Computed values

| Formula | Space group | System | measured | Theory | Volume [Å³ per atom] |
|---|---|---|---|---|---|
| IrCo4Pt2 | R3m, rhombohedral | - | - | MACE-MPA-0 (machine-learned potential) | 13.2 |
| indium antimonide | Cmcm, orthorhombic | +2% (100) biaxial strain | unstrained InSb (F-43m): volume 33.98 Å³/atom (diffraction) | PET-OMat-S (machine-learned potential) | 30.5 |
| Sb6WO12 | R-3, rhombohedral | - | - | hybrid DFT (HSE06) | 17.0 |
| CaIrO3-type magnesium metasilicate | - | under an applied pressure of 3 GPa | MgSiO3 (Pbca) at ambient pressure: volume 10.39 Å³/atom (diffraction) | DFT (r2SCAN) | 8.0 |
| Zr4Ir4FeCoNi2Al4 | I-42m, tetragonal | +4.5% (001) biaxial strain | - | SevenNet-l3i5 (machine-learned potential) | 15.4 |
| Sr2TiMoO6 | Fm-3m | - | - | HISS | 11.9 |
| C2H12F6N6Ti | C2/m | +1.2% biaxial strain in the (001) plane | - | HSE06+D3 | 9.7 |
| KU2Se6 | Immm, orthorhombic | - | volume 27.17 Å³/atom (153 K, diffraction) | MACE-MPA-0 (machine-learned potential) | 27.5 |
| cubic barium metaplumbate | Pm-3m, cubic | - | BaPbO3 (C2/m): volume 15.47 Å³/atom (diffraction) | DFT (r2SCAN) | 15.9 |
| In2Cu3SnSb3 | Cm, monoclinic | -1.5% [010] uniaxial strain | - | DFT-PBEsol | 21.7 |
| BaCuSO | Pmmm, orthorhombic | +0.75% [001] uniaxial strain | - | MACE-MPA-0 (machine-learned potential) | 20.7 |
| LiH3O2 | C2/m | - | volume 7.59 Å³/atom (diffraction) | PET-OMat-S+D3(BJ) (machine-learned potential) | 7.4 |